Computed values

When PtV$_2$Si$_2$ (Immm, no. 71) is calculated with r²SCAN, the DOS within ~0.2 eV of E$_F$ is 0.609 states/eV per atom.

When Pt$_8$VNb (Cmmm, no. 65) (lattice parameters set to NbVAu$_8$ values) is calculated with LDA, the DOS within ~0.2 eV of E$_F$ is 1.367 states/eV per atom.

When Ta$_2$Mg$_4$O$_9$ (P6$_3$/m, no. 176) is calculated with r2SCAN+D3(BJ)-ATM, the lowest optical phonon frequency at Γ (imaginary shown as negative) is -151.2 cm-1, the mean high-frequency relative permittivity is 3.503, the n$_∞$ (orientational average) is 1.872 and the refractive index difference n$_e$ − n$_o$ is -0.117.

When wolframite-type WNiO$_4$ ((100) biaxial strain, ε = -1.5%) is calculated with GGA-PBEsol (remark: not the ground state; without LO-TO splitting), the highest optical phonon frequency at Γ is 834 cm-1. When unstrained WNiO4 (monoclinic wolframite, P2/c) is measured, the highest zone-centre phonon is 892 cm⁻¹ (single crystal, 300 K, polarized Raman scattering).

We ran LDA on AlAs (P4$_2$/mnm, no. 136) and found that its energy relative to zinc blende is 74.88 meV/atom.

When ordered Ga$_{0.6}$Al$_{0.4}$As$_{0.2}$Sb$_{0.8}$ (R3m, no. 160) (-0.8% [0001] uniaxial strain) is calculated with MS1, the DOS within ~0.2 eV of E$_F$ is 0.035 states/eV per atom.

When Ba4SiGeS4Se4 (Pm) (+1.5% uniaxial strain along [010], other dimensions held) is calculated with r²SCAN, the calculated minimum direct band gap is 2.593 eV.

We ran GGA-PBEsol on ZnSrCs$_2$I$_2$Br$_4$ (I4/mmm, no. 139) and found that its conduction-band effective mass is 0.30 m0.